DFT results

Sn4SeTe7 in Cm, on the lattice of Mo4SeTe7 / HSE12s / calculated VBM–CBM gap: 0.00 eV
TiV5 in P-3m1 / PET-MAD-S 1.6 (machine-learned potential) / C44: 27.55 GPa / ν (Hill average): 0.442 / longitudinal sound speed in the polycrystalline material: 4.910 km/s / aggregate shear-wave velocity VS: 1.589 km/s / elastic Debye temperature θD: 223.5 K
K2NiF4-type Rb2ZnF4 / DFT (r2SCAN) / lowest optical-branch frequency at the BZ center (negative for an imaginary mode): 78.61 cm-1 / ⟨ε∞⟩: 2.203 / directionally averaged long-wavelength refractive index: 1.484 / refractive index difference ne − no: -0.009
LaNiGa in P4/nmm / HISS / calculated VBM–CBM gap: 0.00 eV
Hf4Al2CF in P-3m1, on the lattice of Hf4Al2CN / DFT (r2SCAN) / electronic DOS in a window of about ±0.2 eV centered on the Fermi energy: 0.341 states/eV per atom
Rb2PdCdHgCl8 in Cm / optB86b-vdW (remark: doubtful) / CBM effective mass: 2.55 m_0
LaRh2Pt3 in Cmmm / BEEF-vdW / calculated VBM–CBM gap: 0.00 eV
CsBrI2 in R-3m / DFT (PBEsol) / V/N: 43.1 A^3/atom
RbCrS2 in R3m, +1% biaxial strain in the (10-10) plane / DFT (PBEsol) / V/N: 21.0 A^3/atom
BaCaTe2 in R3m / hybrid DFT (HSE06) / calculated VBM–CBM gap: 2.31 eV
Na2PbI4 in Cmmm / PBEsol+D3(BJ) (remark: doubtful: it includes the strain energy of another functional's geometry) / ΔEf: -1.29 eV per atom
Ca3Zn in P-6m2 / hybrid DFT (HSE06) / electronic DOS in a window of about ±0.2 eV centered on the Fermi energy: 0.853 states/eV per atom / Voigt–Reuss–Hill shear modulus: 5.91 GPa / VRH-averaged elastic modulus E: 16.10 GPa / C11: 23.86 GPa / C12: 18.77 GPa / C13: 12.61 GPa
Sc2Ni2Ge in Immm / hybrid DFT (HSE06) / V/N: 15.6 A^3/atom
TiMo2Zr6N3 in C2/m / DFT (r2SCAN) / Mo–neighbour distance averaged over the 2 closest atoms: 2.028 Å / Ti–neighbour distance averaged over the 2 closest atoms: 1.967 Å
rock-salt RbI in Fm-3m / hybrid DFT (HSE06) / calculated VBM–CBM gap: 4.93 eV [lab value: band gap 6.1 eV (rocksalt)]
Sr2CuO3 in Immm / DFT (r2SCAN) / length of lattice vector a: 3.516 Å / unit cell dimension b: 3.934 Å / unit-cell edge length c: 12.62 Å / theoretical density: 5.455 g/cm³ / nearest-neighbor distance averaged over all atoms: 2.138 Å [lab value: a = 12.709, b = 3.914, c = 3.499 Å (orthorhombic, linear Cu-O chains, powder X-ray diffraction, on the paper's own axes)]